First-principles data

Q: What does r2SCANh give for B2 cesium chloride?
A: The formation energy is -2.26 eV/atom.
In the lab, CsCl (Pm-3m) shows a formation enthalpy of -443.1 kJ/mol (298.15 K, evaluated thermochemical data).

Task: estimate the PBE result for K4Si23 [Pm-3n, no. 223].
Answer: longitudinal speed of sound 7.63 km/s, transverse speed of sound 4.64 km/s and Debye temperature 557 K
When it is measured, the Debye temperature is 577 K (type-I clathrate).

Task: estimate the SCAN result for chalcopyrite TlCuSe2.
Answer: formation energy -0.23 eV/atom
Experiment gives TlCuSe2 (I-42d) a formation enthalpy of -98 kJ/mol (at 298 K, by electromotive force measurements).

Task: estimate the revPBE+D3 result for A15 Nb3Pb [Pm-3n, no. 223].
Answer: lattice constant a 5.270 Å
When Nb3Pb (Pm-3n) is measured, a = 5.27 Å (diffraction).

Task: estimate the r2SCAN+rVV10 result for K2FeGe3Se8 [P2_1, no. 4].
Answer: spin moment of Fe 3.31 μB

Task: estimate the PBEsol result for mercurous sulfate [P2/c, no. 13].
Answer: calculated band gap 2.15 eV

Q: What does r2SCAN give for alpha-phosphorus sesquisulfide?
A: The lattice constant a is 10.728 Å, the lattice constant b is 9.833 Å and the lattice constant c is 14.334 Å.
Measurements on it find a = 10.456, b = 9.548, c = 13.625 Å (diffraction, on the paper's own axes).

Task: estimate the r2SCAN+D4 result for Ca3Cr2Si3O12 [Ia-3d].
Answer: formation energy -3.14 eV/atom
Measurements on it find a formation enthalpy of -6034.6 kJ/mol (uvarovite, 298 K).

Q: What does OFR2 give for chalcopyrite copper aluminum diselenide [I-42d, no. 122]?
A: The formation energy is -0.67 eV/atom.

Task: estimate the r2SCAN+rVV10 result for Y3Ga5O12 [Ia-3d].
Answer: longitudinal speed of sound 7.18 km/s, transverse speed of sound 3.94 km/s and Debye temperature 580 K
In the lab, it shows a Debye temperature of 585 K (garnet, from elastic constants).

Q: What does BLYP give for Mn2ZnAs2 [P-3m1, no. 164]?
A: The volume is 22.9 Å³/atom.
Experimentally, Mn2ZnAs2 (P-3m1) has a volume of 19.13 Å³/atom (diffraction).

Q: What does BEEF-vdW give for BN [F-43m]?
A: The bulk modulus is 367 GPa.
Measurements on it find a bulk modulus of 382 GPa (zincblende, angle-dispersive XRD).

Task: estimate the r2SCAN+D4 result for LuFe2O4 [R-3m, no. 166].
Answer: longitudinal speed of sound 6.02 km/s, transverse speed of sound 2.97 km/s and Debye temperature 434 K

Q: What does revPBE+D3 give for Ba3Ta2Se9 [P2_1/c, no. 14]?
A: The lattice constant a is 7.262 Å, the lattice constant b is 12.211 Å, the lattice constant c is 17.417 Å and the cell angle β is 97.47 degrees.
Measurements on Ba3Ta2Se9 (P21/c) find a = 7.358, b = 12.374, c = 17.593 Å (monoclinic Ba3TM2Se9 type, 273 K, single-crystal XRD, on the paper's own axes).

Task: estimate the BEEF-vdW result for K3Cr2P3S12 [P2_1/c, no. 14] (remark: it relaxed far from the starting structure).
Answer: formation energy -0.77 eV/atom

Task: estimate the PBEsol result for CuCd(SeO3)2 [P21/c].
Answer: formation energy -0.88 eV/atom

Task: estimate the AM05 result for CaMn2O4 [Pbcm, no. 57] (remark: in its own antiferromagnetic order).
Answer: magnetic moment 0.00 μB/atom

Task: estimate the PBE0 result for niobium iron antimonide half-Heusler.
Answer: Debye temperature 422 K
In experiments on NbFeSb (F-43m), the Debye temperature is 375 K (polycrystal, calorimetric, C/T vs T² fit below 11 K).

Q: What does BLYP give for MoSi2-type OsAl2?
A: The lattice constant a is 3.227 Å and the lattice constant c is 8.362 Å.
Experimentally, it has a = 3.162, c = 8.302 Å.

Q: What does r2SCAN+D4 give for (NH4)6Sb4(SO4)3F12 [P3, no. 143]?
A: The lattice constant a is 16.861 Å and the lattice constant c is 7.467 Å.
In experiments on it, a = 17.104, c = 7.543 Å (trigonal, single crystal, 298 K, X-ray diffraction).

Task: estimate the revPBE+D3 result for hexagonal cadmium sulfide.
Answer: bulk modulus 59 GPa
In experiments on it, the bulk modulus is 59 GPa (hexagonal, 293 K, polycrystal average from single-crystal data).

Q: What does r2SCAN give for antimony trifluoride [Ama2, no. 40]?
A: The lattice constant a is 7.216 Å, the lattice constant b is 7.429 Å and the lattice constant c is 4.885 Å.
In experiments on SbF3 (Ama2), a = 7.26, b = 7.46, c = 4.95 Å (single crystal, single-crystal diffraction, on the paper's own axes).

Task: estimate the HSE06 result for hexagonal perovskite Ba5Ta4O15 (geometry optimized with r2SCAN).
Answer: calculated band gap 4.54 eV
Experiment gives it an optical gap of 3.97 eV (hexagonal layered perovskite, powder, 298 K, UV-vis diffuse reflectance).

Q: What does optB86b-vdW give for HfRh3 [Pm-3m]?
A: The formation energy is -0.75 eV/atom.